With PET-OMAD-S (machine-learned potential), we obtain for CN₂NbTi₂ [I4mm] a GH of 164.6 GPa, an E_Hill of 409.8 GPa, a C11 of 494.4 GPa, a C12 of 216.6 GPa, a C13 of 119.5 GPa and a C33 of 516.6 GPa. With DFT (PBEsol), we obtain for TaNbMoC2 [R3m] a softest optical mode frequency at q = 0 (negative if unstable) of 111.6 cm-1, a phonon contribution to the basal-plane electrical resistivity at 300 K of 26.84 μΩ-cm, a ρc (phonon-limited, 300 K) of 18.55 μΩ-cm, a λe-ph of 0.720 and an electron MFP at 300 K of 3.927 nm. Calculations on half-Heusler HfPtGe [F-43m] with PET-OMAD-S (machine-learned potential) yield a bulk modulus B of 157 GPa. In experiments on O2Si (P3221), the band gap is 9.0 eV (quartz, approximate). Calculations on α-quartz O₂Si with DFT-LDA yield a calculated VBM–CBM gap of 5.95 eV. Measurements on Ba (Im-3m) find a volume of 62.50 Å³/atom (5 K, diffraction). With DFT (PBE), we obtain for Ba [I4/mmm] a volume of 63.7 A^3/atom. With MS2, we obtain for antifluorite Li2Se [Fm-3m] (+2% biaxial strain in the (111) plane) a calculated smallest direct gap of 3.924 eV. Measurements on AlAs (F-43m) find a volume of 22.67 Å³/atom (diffraction). With DFT (PBE), we obtain for wurtzite AlAs [P63mc] a volume of 23.6 A^3/atom. Calculations on GeSi [P6̄m2] (+3.6% biaxial strain parallel to (0001)) with DFT (PBEsol) yield a bulk modulus B of 61 GPa. With DFT (PBEsol), we obtain for Ge₂Na [P3̄m1] (fixed SrGe₂ cell) a DOS within ~0.2 eV of EF of 0.463 states/eV per atom and an average band velocity magnitude at EF of 5.122 10⁵ m/s. With DFT (PBEsol), we obtain for KNa3I4 [Pm-3m] a volume of 35.7 A^3/atom. Experimentally, unstrained TeZn (F-43m) has a volume of 28.22 Å³/atom (diffraction). With r2SCAN meta-GGA, we obtain for TeZn (+3% biaxial strain parallel to (001)) a volume of 29.1 A^3/atom. With DFT-LDA, we obtain for AsAuCa [F4̄3m] a volume of 21.9 A^3/atom. With r2SCAN meta-GGA, we obtain for hexagonal close-packed Zn a DOS within ~0.2 eV of EF of 0.173 states/eV per atom and an average band velocity magnitude at EF of 15.14 10⁵ m/s. With DFT (PBEsol), we obtain for c-BP (uniaxial [111] strain of +1%, laterally clamped) a strain-induced change in total energy of 1.303 meV atom⁻¹ and a uniaxial tensile stress (negative in compression) of 4.100 GPa. Experimentally, unstrained CaSe (Fm-3m) has a smallest direct gap of 4.9 eV (at an unstated temperature). Calculations on rock-salt CaSe (-3% equibiaxial strain in (001), other strain components zero) with PBE0 yield a calculated smallest direct gap of 4.514 eV. In the lab, unstrained BN (zinc blende, F-43m) shows a transverse speed of sound of 11200 m/s, or 11.2 km/s (orientational average, inelastic X-ray scattering). In the lab, unstrained BN (zincblende, F-43m) shows a longitudinal speed of sound of 16420 m/s (orientational average, from measured elastic moduli) and a Debye temperature of 1700 K. Calculations on zinc-blende BN (ε_[001] = +2.4%, uniaxial) with DFT (PBEsol) yield an isotropic aggregate VP of 15.83 km s⁻¹, a polycrystalline transverse sound velocity of 10.44 km s⁻¹ and an elastic-constant Debye temperature TD of 1876 K.